Simulation summary

Compound & Symmetry & Method & Computed bandgap energy [eV] & lab value \\
\hline
CuMg4Zn12Be2AlTe20 & I-4 & DFT (r2SCAN) & 1.74 & - \\
BaLa3S4 & P63/mmc & r2SCAN+rVV10 & 0.00 & - \\
WMoS4 & Pnma & hybrid DFT (HSE06) & 1.64 & WMoS4 (alloy, P63/mmc): band gap 1.4 eV (photoluminescence at ambient conditions) \\
LiAgCu2HfTe2S2 & Cmm2 & DD-r2SCANH with spin-orbit coupling & 2.46 & - \\
BaAl4O7 & Pnma & hybrid DFT (HSE06) & 6.03 & - \\
Ba2Cd2As2S & R-3m & r2SCAN+rVV10 & 1.02 & - \\
Sr4Zn2Ta2O11 & Cm & hybrid DFT (HSE06) & 4.04 & - \\
K2SrCu2Ge2Se6 & C2 & DFT (r2SCAN) & 1.54 & - \\
LiIn2Al2As3Se2 & I-4m2 & DD-r2SCANH with spin-orbit coupling & 2.03 & - \\
TiW4 & I4/m & DFT (r2SCAN) & 0.00 & - \\
defect chalcopyrite CdAl2S4 & - & hybrid DFT (HSE06) & 4.03 & band gap 3.82 eV (single crystal, 295 K, transmittance and reflectance) \\
SrV3O9 & C2221 & DFT (r2SCAN) & 0.78 & - \\
CdGa35N36 & P3m1 & DFT (r2SCAN) & 0.00 & - \\
La2BiInO7 & P4122 & hybrid DFT (HSE06) & 1.84 & - \\
KZrAsSe & R3m & DFT (r2SCAN) & 0.74 & - \\
Cu6Zn7Al4Se16 & I-43m & hybrid DFT (HSE06) & 1.60 & - \\